First-principles data

Co2 Fe1 Ga1 in Fm-3m by r²SCAN+D3 -> cell parameter a 5.646 Å [experiment: a = 5.737 Å]
tetragonal YPO₄ by B3LYP -> calculated lowest direct bandgap 8.19 eV [experiment: optical gap 8.55 eV (powder, 7 K, exciton peak in VUV luminescence excitation spectrum)]
Cl1 O1 V1 in Pmmn by HSEsol -> cell parameter a 3.265 Å, b lattice parameter 3.731 Å, lattice parameter c 8.411 Å [experiment: a = 3.78, b = 3.3, c = 7.91 Å (orthorhombic layered oxyhalide (FeOCl type), on the paper's own axes)]
AlB2-type ZrB₂ by r²SCANh -> cell parameter a 3.164 Å, lattice parameter c 3.543 Å [experiment: a = 3.167, c = 3.531 Å (AlB2-type hexagonal (C32), ceramic, X-ray diffraction)]
olivine-type Cd2GeO4 in Pnma by DFT (r2SCAN) -> E_form -1.57 eV atom⁻¹
tetrahedrite Cu₁₂Sb₄S₁₃ by hybrid DFT (HSE06) -> net magnetization 0.07 μ_B/atom
beta-Mg₂Si by HSEsol -> volume per atom 20.9 Å^3/atom [experiment: volume 21.34 Å³/atom (diffraction)]
B1 NaF by HSE06+D3 -> calculated lowest direct bandgap 8.83 eV [experiment: band gap 11.5 eV]